Computed values

Q: What does r2SCAN give for TiAs (titanium arsenide) [P-6m2, no. 187] (under biaxial strain of -2% in the (0001) plane)?
A: The average volume per atom is 17.1 Å³ per atom.

Task: estimate the HSE06 result for beta-BaHfP2O8 (under biaxial strain of -1.5% in the (0001) plane).
Answer: theoretical direct band gap 6.374 eV

Task: estimate the r2SCAN+D3(BJ) result for Na2Be2SbAs [P-6m2] (1 + 1 superlattice).
Answer: orientationally averaged electronic relative permittivity ε_r,∞ 8.009 and long-wavelength index of refraction (isotropic average) 2.830

Task: estimate the r2SCAN result for NbSiP [P4/nmm, no. 129] (strained +3% in shear between [001] and [110]) (remark: without LO-TO splitting).
Answer: highest phonon wavenumber at q = 0 (without LO–TO splitting) 458 cm⁻¹

Task: estimate the HSE06 result for K2Na2TiTe4 [C222, no. 21].
Answer: formation energy from the elements -1.01 eV/atom

Q: What does MACE-MPA-0 (machine-learned potential) give for Be3HgTe4 [P-43m, no. 215]?
A: The average volume per atom is 26.0 Å³ per atom.

Q: What does PBEsol+D3(BJ) give for In2GaP3 [P3m1, no. 156]?
A: The average volume per atom is 23.1 Å³ per atom.

Q: What does LDA give for Bi3Tl3Se2STe3 [Cm, no. 8] (remark: doubtful: the gap is so narrow that the bands may be inverted)?
A: The electron effective mass m* is 0.18 m_0.

Experiment gives ZnP2 (phase not stated) a formation enthalpy of -24.3 kcal/mol (298 K).
Q: What does r2SCAN give for ZnP2 [I4122]?
A: The formation energy from the elements is -0.23 eV/atom.

Q: What does r2SCAN give for Ca3Cd2 [P-3m1] (on the lattice of Ca3Ag2)?
A: The e-ph resistivity at 300 K (I ∥ ab) is 40.61 uOhm cm, the phonon-limited electrical resistivity ρ_c at 300 K is 23.34 uOhm cm, the electron-phonon coupling strength λ is 0.133 and the electronic mean free path at T = 300 K is 12.89 nm.

Experimentally, OsSi2 (Cmce) has a formation enthalpy of -114.7 kJ/mol, or -0.3963 eV/atom.
Task: estimate the r2SCAN result for OsSi2 (osmium disilicide) [P4/mmm, no. 123].
Answer: formation energy from the elements -0.21 eV/atom

Q: What does LDA give for Si4CGe3 [P3m1, no. 156]?
A: The formation energy from the elements is 0.29 eV/atom.

Q: What does SevenNet-0 (machine-learned potential) give for palmierite-type Ba3Nb2O8 (-3% (10-10) biaxial strain, out-of-plane dimension fixed)?
A: The strain energy E_s is 19.88 meV/atom and the mean in-plane stress σ_∥ (positive = tensile) is -6.330 GPa.

Q: What does PBEsol give for TiTaAl2 [P2/m] (remark: without LO-TO splitting)?
A: The highest phonon wavenumber at q = 0 (without LO–TO splitting) is 329 cm⁻¹.

Q: What does PBEsol give for FeCo2In3Ga [C2/m, no. 12] (remark: doubtful)?
A: The average DOS within approximately ±0.4 eV of the Fermi level is 0.649 states/eV per atom, the spin polarisation near the Fermi level is -15.77 %, the G_Hill is 64.67 GPa, the isotropic Young's modulus in the Voigt–Reuss–Hill (VRH) scheme is 163.9 GPa, the maximum phonon frequency at Γ (simulation cell) is 283.0 cm⁻¹ and the largest atomic spin magnetic moment is 1.450 μ_B.

Task: estimate the PBEsol result for GaAl3N2P2 [Pm] (remark: without LO-TO splitting).
Answer: highest phonon wavenumber at q = 0 (without LO–TO splitting) 640 cm⁻¹

In experiments on In2Si2O7 (C2/m), the highest zone-centre phonon is 1175 cm⁻¹ (infrared spectroscopy).
Task: estimate the HSE06 result for In2Si2O7 (indium disilicate) [C2/m, no. 12] (remark: without LO-TO splitting).
Answer: highest phonon wavenumber at q = 0 (without LO–TO splitting) 1157 cm⁻¹

Task: estimate the AK13 result for Cd2MgS2Te [I-4m2].
Answer: orientationally averaged electronic relative permittivity ε_r,∞ 4.742 and long-wavelength index of refraction (isotropic average) 2.178

Q: What does PBEsol give for LiRh2Sn [Fm-3m, no. 225]?
A: The average volume per atom is 14.3 Å³ per atom.

Q: What does rVV10 give for PtAg3 [Pm-3m]?
A: The formation energy from the elements is -0.01 eV/atom.

Q: What does r2SCAN give for BaIr2Cd [R-3m, no. 166] (remark: doubtful)?
A: The average Fermi velocity is 3.322 10⁵ m/s.

Q: What does r2SCANh give for Sn2Ge3SiN8 [R3m, no. 160] (uniaxial strain ∥ [0001]: +1.5%)?
A: The theoretical E_g is 2.53 eV.

Q: What does PBEsol give for InAl5P6 [P3m1, no. 156]?
A: The elastic stiffness coefficient c13 is 44.30 GPa, the elastic stiffness coefficient c33 is 165.4 GPa, the elastic stiffness coefficient c44 is 33.66 GPa, the Hill-averaged Poisson ratio is 0.286, the Vickers hardness H_V from an empirical formula is 6.246 GPa and the polycrystalline longitudinal sound velocity is 6.972 km/s.

Q: What does PBEsol give for Mg2AlSi [Amm2, no. 38]?
A: The lowest zone-center optical phonon frequency (negative if imaginary) is 142.2 cm⁻¹.